Formula & Space group & Case & experimental value & Method & Calculated band-gap energy [eV] \\
\hline
Sn2Ge2SeTe3 & Pm & +0.8% uniaxial strain along [010] & - & HSE06 & 0.7 \\
CrAl & Fd-3m & +1.5% biaxial strain in the (110) plane & - & GW (G0W0 from HSE06) & 0.9 \\
Sr2PtAl & R3m & +1.2% biaxial strain in the (0001) plane & - & HSE06 & 0.0 \\
CdSe & Fm-3m, no. 225 & +1.5% uniaxial strain along [001], other dimensions held & unstrained CdSe (phase not stated): band gap 1.74 eV (bulk material) & MS2 & 0.0 \\
AuGaTe$_{2}$ & R-3m, no. 166 & on the lattice of ScAuTe2 & - & r2SCAN & 0.0 \\
PbSr$_{2}$B$_{3}$P$_{3}$O$_{15}$ & C2, no. 5 & +1% uniaxial strain along [100] & - & HSEsol & 6.5 \\
Pb$_{7}$STe$_{6}$ & R-3m, no. 166 & at 4 GPa & - & LDA & 0.5 \\
Sc$_{2}$STe$_{2}$ & R-3m, no. 166 & +1.6% biaxial strain in the (0001) plane & - & rev-vdW-DF2 & 0.0 \\
AuPt$_{6}$Cr & P4/mmm, no. 123 & spins alternating (100) planes & - & r2SCAN & 0.0 \\
PrRuSi & P4/nmm & - & - & HISS & 0.0 \\
I & I4/mmm, no. 139 & - & I (Cmce): band gap 1.3 eV & rVV10 & 0.0 \\
Ga$_{5}$InTe$_{3}$Se$_{3}$ & Cm, no. 8 & +0.5% biaxial strain in the (001) plane & - & HSE06+D3(BJ) & 1.7 \\
GaAuZr & P6$_{3}$/mmc, no. 194 & - & - & HSE06 & 0.0 \\
ε-FeSi & P213 & - & band gap 0.07 eV (cubic B20, single crystal, 10 K, infrared reflectivity with Kramers-Kronig analysis) & M06-SX & 2.0 \\
Ag$_{3}$Pt$_{6}$Ru & P3m1, no. 156 & - & - & vdW-DF-cx & 0.0 \\
CrTiP & P-62m, no. 189 & +2.4% biaxial strain in the (0001) plane, other dimensions held & - & HSE06 & 0.0 \\
H$_{4}$GeNCl$_{3}$ & R3, no. 146 & on the lattice of H4SnNCl3 & - & rev-vdW-DF2 & 2.7 \\
MoCr2Ge & Ama2 & -2% biaxial strain in the (010) plane & - & vdW-DF2 & 0.0 \\
AuTlS$_{2}$ & Cmcm, no. 63 & - & - & HSE06 & 1.3 \\
PtCu$_{5}$TaTi & Pmm2, no. 25 & - & - & HISS & 0.0 \\
IrMn & P4/mmm & +1% biaxial strain in the (001) plane & - & r2SCAN & 0.0 \\
Ti$_{2}$PbSr$_{3}$O$_{9}$ & P-3m1, no. 164 & on the lattice of Sr3PbSn2O9 & - & HSE06 & 3.0 \\
Al$_{4}$PtGdGe$_{2}$ & R-3m, no. 166 & - & - & HSE06 & 0.0 \\
CuAu & Pm-3m, no. 221 & on the lattice of PdCu & - & PBEsol & 0.0 \\